First-principles data

When unstrained ZnAl2O4 (Fd-3m) is measured, the bulk modulus is 211 GPa (polycrystal). ZnAl2O4 (P-42m) (with the lattice vectors of CdAl2O4) was studied in MACE-MPA-0 (machine-learned potential), where its B_0 equals 72 GPa. RbAgC2 (P42/mmc) was studied in HSE06 hybrid DFT, where its B_0 equals 25 GPa. Within HSE06 hybrid DFT, LuScO3 (R3c) is found to have a B_0 of 169 GPa. tetragonal TiRh was studied in HSE06 hybrid DFT, where its B_0 equals 215 GPa. MoTaNb2W4 (C2/m) was studied in PET-OMat-S (machine-learned potential), where its B_0 equals 245 GPa. Within DFT (PBEsol), LuAl2GaN4 (Cmmm) is found to have a B_0 of 225 GPa. Na3Ca3Sb2Bi (P-62m) (with the lattice vectors of Na3Sr3Sb2Bi) was studied in DFT (PBEsol), where its B_0 equals 22 GPa. K2Li2CuPdS4 (Cm) was studied in MACE-MPA-0 (machine-learned potential), where its B_0 equals 22 GPa. Within rVV10, Nb2WReS8 (Pmm2) is found to have a B_0 of 56 GPa. AlGaS2Se (Cm) was studied in PET-OMat-S (machine-learned potential), where its B_0 equals 26 GPa. Within DFT (PBEsol), Mo3GaC2 (P63/mmc) (with the lattice vectors of Cr3GaC2) is found to have a B_0 of 540 GPa. Within PET-OMat-S (machine-learned potential), In5N3As2 (R3m) is found to have a B_0 of 73 GPa. Sr2NiCuP2 (P-6m2) was studied in HSE06 hybrid DFT, where its B_0 equals 75 GPa. RhSBr (P3m1) was studied in rev-vdW-DF2, where its B_0 equals 39 GPa. Sn2PbCdTe4 (Cmmm) was studied in N12, where its B_0 equals 43 GPa. Cu2Co2Al7 (C2/m) was studied in MACE-MPA-0 (machine-learned potential), where its B_0 equals 121 GPa. Within DFT (PBEsol), WMoPt2 (P4/mmm) is found to have a B_0 of 314 GPa. ZrNi2Ge3 (I4/mmm) was studied in PET-OMat-S (machine-learned potential), where its B_0 equals 130 GPa. Within MACE-MPA-0 (machine-learned potential), Cd2Zn3STe4 (R3m) is found to have a B_0 of 41 GPa. Within MACE-MPA-0 (machine-learned potential), Co5Ru4Ni (P3m1) is found to have a B_0 of 219 GPa. Within HSE06 hybrid DFT, ScCuTe2 (R-3m) is found to have a B_0 of 58 GPa. Within r2SCAN meta-GGA, HgInPS (R3m) is found to have a B_0 of 62 GPa. Cd2STe (Pmc21) was studied in DFT (PBEsol), where its B_0 equals 50 GPa. CsK5Sb2 (P3m1) was studied in DFT (PBEsol), where its B_0 equals 12 GPa. Within MACE-MPA-0 (machine-learned potential), Mg2Y3In (Cmmm) is found to have a B_0 of 49 GPa. Within DFT-LDA, MgSnO2 (I4mm) is found to have a B_0 of 67 GPa. Ca2LuNi7P3 (I-4m2) was studied in MACE-MPA-0 (machine-learned potential), where its B_0 equals 115 GPa. Within PET-OMat-S (machine-learned potential), Sr2Ni4Si3 (I-4m2) is found to have a B_0 of 86 GPa. Sn6SSeTe4 (Cm) was studied in DFT (PBEsol), where its B_0 equals 15 GPa. Within HSE06 hybrid DFT, CsRbCdFeH6 (P3m1) is found to have a B_0 of 23 GPa. Within PET-OMat-S (machine-learned potential), Ca2CoPt3 (C2/m) is found to have a B_0 of 114 GPa. Within EAM (force field), TiTaFePt (F-43m) is found to have a B_0 of 170 GPa.